First-principles data

We ran DD-r2SCANH on YGaI2Cl2 (P-1) (-2% biaxial strain in the (001) plane) and found that its calculated band gap is 3.26 eV.
We ran HSE03 on ordered PbSi$_{0.6}$Ge$_{0.4}$ (Cm, no. 8) and found that its calculated band gap is 0.00 eV.
We ran HSE06 on lithium phosphate (I$\bar{4}$2m, no. 121) and found that its calculated band gap is 8.00 eV. As measured, Li3PO4 (Pnma) has an optical gap of 8.16 eV (single crystal, 293 K, optical absorption edge at K = 100 cm-1).
We ran r2SCANh on Cs2LiRhF6 (Fm-3m) (on the lattice of Rb2LiRhF6) and found that its calculated band gap is 3.77 eV.
We ran RS-DDH on C$_{20}$H$_{12}$F$_{2}$N$_{4}$O$_{4}$ (C2/c, no. 15) (+0.5% (100) biaxial strain) and found that its calculated band gap is 3.68 eV.
When CrIr$_{2}$ (I4/mmm, no. 139) (with the lattice vectors of CrPt$_{2}$) is calculated with PBEsol, the calculated band gap is 0.00 eV.
We ran PBEsol on Mg3SSeTe (Imm2) and found that its calculated band gap is 1.85 eV.
When C$_{3}$H$_{2}$F$_{6}$O$_{4}$S$_{2}$ (P2$_{1}$, no. 4) (at 1 GPa) is calculated with r2SCAN+D3(BJ), the calculated band gap is 5.96 eV.
We ran rVV10 on C$_{6}$H$_{8}$B$_{2}$Te$_{4}$ (P$\bar{1}$, no. 2) and found that its calculated band gap is 1.26 eV.
We ran r²SCAN on Ti2Ta2CoAl7 (Imm2) (-1% biaxial strain in the (001) plane) and found that its calculated band gap is 0.00 eV.
When C6H18AlCl3N2 (Pnma) (+1% uniaxial strain along [100]) is calculated with B1WC, the calculated band gap is 7.31 eV.
We ran MN12-SX on Al2SSe2 (I41md) (at 2 GPa) and found that its calculated band gap is 3.40 eV.
When FeCoSi (Pnma, no. 62) (+2.4% (010) biaxial strain, out-of-plane dimension fixed) is calculated with HSE06, the calculated band gap is 0.00 eV.
We ran r²SCAN on Rb$_{3}$SeO$_{4}$F (I4/mcm, no. 140) and found that its calculated band gap is 4.84 eV.
When C$_{10}$H$_{16}$N$_{4}$O$_{4}$ (P2$_{1}$/c, no. 14) (at 1 GPa) is calculated with DSH, the calculated band gap is 6.99 eV.
When K$_{2}$Ga$_{2}$As$_{3}$ (P2$_{1}$/c, no. 14) (uniaxial strain ∥ [100]: +2.25%) is calculated with GAM, the calculated band gap is 1.10 eV.
We ran PBEsol on ordered Ta$_{0.5}$Nb$_{0.5}$As (Pc, no. 7) (with the lattice vectors of TaNbP$_{2}$) and found that its calculated band gap is 0.00 eV.
We ran PBEsol on PdPtB (P2/m) and found that its calculated band gap is 0.00 eV.
When V$_{7}$Ru (I4/mmm, no. 139) is calculated with optB88-vdW, the calculated band gap is 0.00 eV.
We ran MS-B86bl on SrPdFeBi2 (F222) and found that its calculated band gap is 0.00 eV.
We ran optB88-vdW on CH$_{3}$N$_{3}$O$_{2}$Se (P$\bar{1}$, no. 2) (+0.8% (010) biaxial strain) and found that its calculated band gap is 3.68 eV.
When CsH$_{5}$P$_{2}$O$_{8}$ (P$\bar{1}$, no. 2) (+3% (100) biaxial strain) is calculated with GW (G₀W₀@r2SCAN), the calculated band gap is 8.85 eV.
When HfCr$_{4}$Al$_{3}$ (P4/mmm, no. 123) (with the lattice vectors of TaCr$_{4}$Al$_{3}$) is calculated with r²SCAN, the calculated band gap is 0.00 eV.
We ran PBEsol+DMFT on Fe$_{2}$Pd$_{3}$Pt$_{2}$Ni (Pmm2, no. 25) and found that its calculated band gap is 0.00 eV.